Computed values

- monoclinic OS3Si2 in #5, +3% biaxial strain in the (010) plane: HSE12s (remark: without LO-TO splitting) highest optical phonon frequency at Γ 986 cm⁻¹
- tetragonal CaHfP in #129: PET-MAD-S 1.6 (machine-learned potential) (remark: without LO-TO splitting) highest optical phonon frequency at Γ 275 cm⁻¹
- HgAs2 in Fmmm: PET-OMat-S (machine-learned potential) (remark: without LO-TO splitting) highest optical phonon frequency at Γ 243 cm⁻¹
- trigonal ordered In0.25Ga0.75P in #156, -3.6% biaxial strain in the (10-10) plane: DFT-r2SCAN (remark: without LO-TO splitting) highest optical phonon frequency at Γ 413 cm⁻¹
- cubic BC4CuN4 in #215, +2.4% biaxial strain in the (111) plane, other dimensions held: N12 (remark: without LO-TO splitting) highest optical phonon frequency at Γ 2337 cm⁻¹
- monoclinic KO4TaTl2 in #8: SevenNet-l3i5 (machine-learned potential) (remark: without LO-TO splitting) highest optical phonon frequency at Γ 799 cm⁻¹
- L10 FeNi, +1.5% biaxial strain in the (110) plane: DFT-PBEsol (remark: without LO-TO splitting) highest optical phonon frequency at Γ 292 cm⁻¹
- rhombohedral Ba2LaO6Ru in #148: PET-OMat-S+D3(BJ) (machine-learned potential) (remark: not the ground state; without LO-TO splitting) highest optical phonon frequency at Γ 723 cm⁻¹
- In2Al3N5 in I-4m2: DFT-r2SCAN (remark: without LO-TO splitting) highest optical phonon frequency at Γ 768 cm⁻¹
- anatase O2Ti in #141, +3% shear strain between [001] and [100]: DFT-r2SCAN (remark: without LO-TO splitting) highest optical phonon frequency at Γ 633 cm⁻¹; vs experimental value: unstrained O2Ti (anatase, I41/amd): highest zone-centre phonon = 639 cm⁻¹ (powder, Raman)
- tetragonal InSc2Zr in #123, +1% biaxial strain in the (001) plane: PET-OMAD-S (machine-learned potential) (remark: doubtful: it relaxed to a cell whose proportions differ from the given one's by over 8%; without LO-TO splitting) highest optical phonon frequency at Γ 185 cm⁻¹
- Sn3C in R-3m: PET-OMat-S (machine-learned potential) (remark: without LO-TO splitting) highest optical phonon frequency at Γ 575 cm⁻¹
- hexagonal Al2AsTi6 in #189: DFT-PBEsol (remark: without LO-TO splitting) highest optical phonon frequency at Γ 379 cm⁻¹
- orthorhombic ReRh2 in #71: DFT-PBEsol (remark: without LO-TO splitting) highest optical phonon frequency at Γ 247 cm⁻¹
- tetragonal AgRbTe in #129: BEEF-vdW (remark: without LO-TO splitting) highest optical phonon frequency at Γ 96 cm⁻¹
- triclinic Br4ClGa2I in #1: PET-OMat-S+D3(BJ) (machine-learned potential) (remark: without LO-TO splitting) highest optical phonon frequency at Γ 252 cm⁻¹